| Formula | Symmetry | System | Method | Remark | Result | measured |
|---|---|---|---|---|---|---|
| tetragonal YOF | - | (100) surface plane, 5.7 Å thick layer | HSE06@PBE | - | theoretical band gap 4.79 eV | bulk YOF (R-3m): band gap = 7.2 eV (powder) |
| Cd3ZnTe2Se2 | Amm2, No. 38 | - | r2SCAN | - | average distance from Se to its 4 nearest neighbors 2.642 Å | - |
| WSeTe | P63mc, No. 186 | two-dimensional structure, 1-layer slab | PBE+D3(BJ) | doubtful | electron affinity (EA) 3.12 eV | - |
| In2Si2O7 | C2/m | (110) surface, 15.7 Å film | HSE06@PBE | - | valence band maximum below the vacuum level 8.64 eV | - |
| Mg2SiGeO6 | Cm, No. 8 | - | PBEsol | - | atomic volume 9.7 Å³ per atom | - |
| pyrite-type NiS2 | Pa-3 | - | PBEsol | - | heat of formation -0.39 eV/atom | formation enthalpy = -34 kcal/mol (298 K) |
| ZnO | F-43m, No. 216 | - | PBE+D3 | - | theoretical widest gap in the density of states around EF 0.627 eV; theoretical HOMO-LUMO gap 0.627 eV | band gap = 3.27 eV (zinc blende) |
| t-ZrO2 | - | (100) surface plane, 5.4 Å thick layer | revTPSS | doubtful: it includes the strain energy of another functional's geometry | specific surface energy 1.71 J m⁻² | ZrO2 (tetragonal, P42/nmc): mean surface energy = 0.9 J/m² (powder, nanostructure, surface enthalpy, nanocrystalline, area from XRD crystallite size, oxide melt solution calorimetry) |
| SnSSe | P3m1, No. 156 | Te incorporated on the S sublattice (site 2 of 3), on 1 of 12 sublattice sites | PBE+D3(BJ) | - | a 3.773 Å; lattice parameter c 18.02 Å; mean dopant–neighbour distance over the 3 closest atoms 2.882 Å; atomic volume change ΔΩ/Ω0 1.864 % | - |
| rocksalt PbTe | Fm-3m, No. 225 | (001) surface plane, 16.1 Å thick layer | SCAN | - | electron affinity (EA) 3.71 eV | PbTe (Fm-3m): electron affinity = 4.6 eV |
| WMoSi4 | C2/m, No. 12 | (110) surface plane, 5.9 Å thick layer | AM05 | doubtful: it includes the strain energy of another functional's geometry | specific surface energy 2.66 J m⁻² | - |
| InBi | P4/nmm, No. 129 | - | PBEsol | - | electronic DOS in a window of about ±0.2 eV centered on the Fermi energy 0.266 states/eV per atom | - |
| TiTaRu2 | P4/mmm, No. 123 | - | PBEsol | - | heat of formation -0.53 eV/atom | - |
| WMoS4 | C2/m, No. 12 | two-dimensional structure, 2L | LDA | - | electron affinity (EA) 4.41 eV | - |
| hexagonal GaTe | - | - | PBEsol+D3(BJ) | doubtful | electronic DOS in a window of about ±0.2 eV centered on the Fermi energy 0.019 states/eV per atom | - |
| HfSiO4 | Cmmm, No. 65 | - | r²SCAN+D3(BJ)-ATM | - | theoretical direct gap Eg,dir 2.430 eV | - |
| Y2In2Al3GaO12 | R3 | - | SevenNet-l3i5+D3(BJ) (machine-learned potential) | - | bulk modulus B0 176 GPa | - |
| SnSi3 | Pmn21, No. 31 | (100) surface plane, H-terminated 6.0 Å slab | WC | - | valence band maximum below the vacuum level 4.77 eV | - |
| TiN | - | (110) surface plane, 13.4 Å thick layer | MEAM (force field) | - | specific surface energy 2.46 J m⁻² | - |
| ThTe3 | P21/m, No. 11 | - | r²SCAN+D3(BJ) | doubtful: differences from other cells or methods may come from unequal k-meshes, smearings or other settings | electron effective mass m* 0.34 mₑ | - |
| L21 Co2ZnGe | - | (110) surface plane, 8.0 Å thick layer | PBEsol | - | workfunction 4.98 eV | - |
| InAlN2 | I-42d, No. 122 | (110) surface plane, 10.0 Å thick layer | HSE06@PBE | - | valence band maximum below the vacuum level 6.15 eV | - |
| InAlPAs | P3m1 | - | HSE06+D3(BJ) | - | theoretical widest gap in the density of states around EF 1.511 eV; theoretical HOMO-LUMO gap 1.511 eV | - |
| orthorhombic ZnGeN2 | Pna21, No. 33 | (100) surface plane, 8.3 Å thick layer | PBE | - | specific surface energy 1.53 J m⁻² | - |
| SnSiGe2 | R3m | (11-20) surface, 8.2 Å film, hydrogen-capped | PBE | - | theoretical direct gap Eg,dir 1.151 eV | - |
| Hf2GeN4 | Imma, No. 74 | - | PET-OMat-S+D3(BJ) (machine-learned potential) | - | Voigt–Reuss–Hill shear modulus 95.60 GPa; isotropic Young's modulus in the Voigt–Reuss–Hill (VRH) scheme 245.5 GPa; ω_max(Γ) of the simulation cell 848.0 cm-1; VRH Poisson's ratio 0.284; longitudinal sound velocity vl (polycrystalline) 5.803 km s⁻¹; aggregate shear-wave velocity VS 3.188 km s⁻¹ | - |
| Cd3Zn2S5 | Cm, No. 8 | neutral Zn vacancy defect (site 2 of 2), 30-atom supercell, referenced to the pure elements | r²SCAN+D4 | doubtful: it includes the strain energy of another functional's geometry | energy of formation 4.81 eV | - |
| β-GaSe | P63/mmc | sheet, 2 layers | LDA | - | theoretical band gap 1.34 eV | GaSe (P63/mmc): band gap = 3.5 eV (film, doped, 1 layer, 77 K, scanning tunnelling spectroscopy) |
| TiSnSe4 | Imma | (110) surface, 5.3 Å film | r2SCAN | doubtful: it includes the strain energy of another functional's geometry | specific surface energy 0.25 J m⁻² | - |
| BSb | F-43m, No. 216 | (110) surface plane, 3.7 Å thick layer | HSE03 | - | valence band maximum below the vacuum level 5.24 eV | - |
| NbS2 | P63/mmc, No. 194 | Ta incorporated on the Nb sublattice, on 1 of 8 sublattice sites | PBE | doubtful: the cells may differ in a second way, such as a distortion that only some of them made, so their differences needn't come from the stated change | electronic DOS in a window of about ±0.4 eV centered on the Fermi energy 0.651 states/eV per atom | - |
| Hf3ZrS4Se4 | Pm, No. 6 | - | PBE+D3(BJ) | - | electron effective mass m* 0.44 mₑ | - |